Calculated properties

PET-MAD-S 1.6 (machine-learned potential) gives CsRbCaZnBr6 (space group F-43m, cubic) a volume per atom of 32.7 Å3/atom.
PBEsol predicts that CdCN2 (space group C2/m) has a volume per atom of 13.1 Å3/atom. When CdCN2 (R-3m) is measured, the volume is 13.10 Å³/atom (diffraction).
rev-vdW-DF2 predicts that GeIn2Te4 (space group R-3m, rhombohedral) has a volume per atom of 30.1 Å3/atom.
r²SCAN gives intermetallic Fe4Pt5Ni7 (space group Cmm2, orthorhombic) a volume per atom of 12.6 Å3/atom.
PBEsol predicts that Cd4Zn2TeS5 (space group C2, monoclinic) has a volume per atom of 24.1 Å3/atom.
PBE predicts that ordered GaP0.4As0.4Sb0.2 (space group R3m, rhombohedral) has a volume per atom of 23.7 Å3/atom.
PBE gives Sc2AlN3 (scandium aluminum nitride) (space group Immm, orthorhombic) a volume per atom of 10.5 Å3/atom.
PBEsol predicts that Ca2ZnN2 (calcium zinc nitride) (space group I4/mmm, tetragonal) has a volume per atom of 15.7 Å3/atom. Experiment gives Ca2ZnN2 (I4/mmm) a volume of 16.26 Å³/atom (diffraction).
PET-OMat-S (machine-learned potential) predicts that ordered NiGe0.5Si0.5 (space group Pmc21, orthorhombic) has a volume per atom of 12.9 Å3/atom.
MACE-MPA-0 (machine-learned potential) gives scandium(III) oxide (space group P-3m1, trigonal) a volume per atom of 11.3 Å3/atom. Experiment gives Sc2O3 (Ia-3) a volume of 11.89 Å³/atom (296 K, diffraction).
PBEsol gives ordered GaSbSe0.5S0.5Te2 (space group Imm2, orthorhombic) a volume per atom of 26.1 Å3/atom.
r²SCAN predicts that NaH3SO5 (space group Cc) has a volume per atom of 10.6 Å3/atom. Experiment gives it a volume of 10.83 Å³/atom (diffraction).
PBEsol predicts that intermetallic FeAg3 (space group Pm-3m, cubic) (remark: not the ground state) has a volume per atom of 15.7 Å3/atom.
PBE+D3 gives Ca4SnPbO8 (space group P2/m) a volume per atom of 13.8 Å3/atom.
PET-OMAD-S+D3(BJ) (machine-learned potential) predicts that ordered In0.5Ga0.5S0.5Se0.5 (space group R3m, rhombohedral) has a volume per atom of 23.4 Å3/atom.
PBEsol predicts that epsilon-cobalt monosilicide has a volume per atom of 10.5 Å3/atom.
MACE-MPA-0 (machine-learned potential) predicts that PbSnS2 (lead tin sulfide) (space group Pmc21, orthorhombic) has a volume per atom of 26.8 Å3/atom.
PBE predicts that spinel zinc thiochromite has a volume per atom of 18.0 Å3/atom. Experiment gives it a volume of 17.72 Å³/atom (diffraction).
LDA predicts that TaPbSe2 (tantalum lead selenide) (space group P-6m2, hexagonal) has a volume per atom of 23.2 Å3/atom. In the lab, it shows a volume of 23.96 Å³/atom (diffraction).
PBEsol predicts that intermetallic Ta6SnPb (space group Pm-3, cubic) has a volume per atom of 18.5 Å3/atom.
PET-MAD-S 1.6 (machine-learned potential) gives tantalum heminitride (space group P-31m, trigonal) a volume per atom of 13.3 Å3/atom.
PBEsol gives 4H-germanium (space group P63/mmc, hexagonal) a volume per atom of 23.5 Å3/atom. As measured, Ge (Fd-3m) has a volume of 22.63 Å³/atom (diffraction).
SevenNet-l3i5 (machine-learned potential) gives Ge2N2O (space group Cmc21, orthorhombic) a volume per atom of 14.2 Å3/atom. When Ge2N2O (Cmc21) is measured, the volume is 13.68 Å³/atom (diffraction).
PBE gives TaNb2Si9C12 (space group P31m, trigonal) a volume per atom of 11.5 Å3/atom.
PET-MAD-S 1.6 (machine-learned potential) gives TiSiC2 (space group R3m) a volume per atom of 11.7 Å3/atom.
MACE-MPA-0 (machine-learned potential) gives zircon-type scandium orthoarsenate (space group I41/amd, tetragonal) a volume per atom of 12.1 Å3/atom.
PBE gives wurtzite beryllium monoxide (space group P63mc, hexagonal) a volume per atom of 7.0 Å3/atom. In experiments on it, the volume is 6.90 Å³/atom (diffraction).
PET-OMAD-S+D3(BJ) (machine-learned potential) predicts that InSbSeTe2 (space group R3m) has a volume per atom of 27.2 Å3/atom.
r²SCAN gives intermetallic TaAg (space group P4/nmm, tetragonal) a volume per atom of 17.7 Å3/atom.
PET-OMat-S (machine-learned potential) gives CrB-type nickel monoboride a volume per atom of 8.0 Å3/atom. Experiment gives it a volume of 8.02 Å³/atom (diffraction).
PBEsol gives ordered Hf0.5Ti0.5O2 (space group P-421m, tetragonal) a volume per atom of 11.4 Å3/atom.
rev-vdW-DF2 gives WSSe (space group Cm, monoclinic) a volume per atom of 19.4 Å3/atom.